Computed values

1. Cu4Cd2Si2Te3S5 (space group Pm): SevenNet-l3i5+D3(BJ) (machine-learned potential) average volume per atom 21.7 A^3/atom
2. ZnMgSr$_4$Sb$_2$As$_2$ (space group Cm): PBEsol average volume per atom 29.7 A^3/atom
3. L21 AlPd$_2$Ti: PBEsol average volume per atom 14.7 A^3/atom
4. SnIn$_2$Rh$_2$ (space group P$\bar{3}$m1): PBEsol average volume per atom 18.8 A^3/atom
5. Sn$_4$Rh$_3$ (space group R$\bar{3}$m): r2SCAN+rVV10 average volume per atom 19.8 A^3/atom
6. SnRu$_4$La$_4$GeSi$_2$ (space group I4mm): SG4 average volume per atom 21.8 A^3/atom
7. AgCl (space group R3m): r2SCAN average volume per atom 26.8 A^3/atom; vs measured: AgCl (Fm-3m): volume 21.33 Å³/atom (diffraction)
8. Rh2Ga2Ge (space group C2/m): r2SCAN average volume per atom 15.5 A^3/atom
9. Sc$_2$Al$_2$Na$_4$Te$_5$Se$_3$ (space group Cm): PET-OMat-S (machine-learned potential) average volume per atom 26.6 A^3/atom
10. La3YCo2In2 (space group Cm): PET-OMat-S (machine-learned potential) average volume per atom 26.7 A^3/atom
11. Zn$_2$HgBe$_3$Te$_6$ (space group Cm): MACE-MPA-0 (machine-learned potential) average volume per atom 27.3 A^3/atom
12. Hf$_2$O (space group P4$_2$/mnm): r2SCAN (remark: doubtful) average volume per atom 15.4 A^3/atom
13. GaAl$_3$P$_3$Sb (space group Amm2): SevenNet-0 (machine-learned potential) average volume per atom 22.5 A^3/atom
14. Sn$_3$TiS$_8$ (space group P2/m): PET-OMAD-S+D3(BJ) (machine-learned potential) (remark: doubtful: it relaxed to a cell whose proportions differ from the given one's by over 8%) average volume per atom 20.1 A^3/atom
15. MgCa$_2$TeS$_2$ (space group Immm): r2SCAN+D3(BJ) average volume per atom 23.7 A^3/atom
16. Sc$_6$N$_5$ (space group C2/m): PBEsol average volume per atom 12.3 A^3/atom
17. InZnMg$_3$ (space group C2/m): PBEsol average volume per atom 20.5 A^3/atom
18. HgLi$_2$Br$_4$ (space group I$\bar{4}$): PET-OMat-S (machine-learned potential) average volume per atom 30.9 A^3/atom
19. BaLiP (space group P$\bar{6}$m2): PBEsol average volume per atom 24.4 A^3/atom
20. ScZrRuAg (space group P4mm): PET-OMat-S (machine-learned potential) average volume per atom 18.8 A^3/atom
21. SnGaOs$_4$W$_2$ (space group P4/mmm): PET-OMAD-S (machine-learned potential) average volume per atom 15.0 A^3/atom
22. SrCuNiF6 (space group C2): PBEsol average volume per atom 13.8 A^3/atom
23. BaSrZnSeO6 (space group F-43m): HSE06 average volume per atom 12.1 A^3/atom
24. RuFeNb$_6$ (space group Pm$\bar{3}$): r2SCAN average volume per atom 16.6 A^3/atom
25. Cr$_3$VZr$_2$Nb$_6$ (space group Cmmm): PBEsol average volume per atom 16.2 A^3/atom
26. zircon-type LuVO4 (space group I41/amd): TPSS average volume per atom 12.6 A^3/atom; vs measured: volume 12.80 Å³/atom (298 K, diffraction)
27. In2Al2AsSb3 (space group P1): PET-OMAD-S+D3(BJ) (machine-learned potential) average volume per atom 29.0 A^3/atom
28. NiCoRh$_8$ (space group P2/m): PET-OMat-S (machine-learned potential) average volume per atom 13.5 A^3/atom
29. In$_2$TeS$_4$ (space group C2/m): r2SCAN+D3(BJ) average volume per atom 25.9 A^3/atom
30. Mn$_3$SiC (space group I4/mcm): r2SCAN (remark: doubtful) average volume per atom 11.2 A^3/atom
31. γ′-GaSe (space group R$\bar{3}$m): r2SCAN+D3(BJ) average volume per atom 24.6 A^3/atom; vs measured: GaSe (P63/mmc): volume 24.13 Å³/atom (diffraction)
32. ScY$_2$La$_3$O$_6$ (space group C2/m): MACE-MPA-0 (machine-learned potential) average volume per atom 20.8 A^3/atom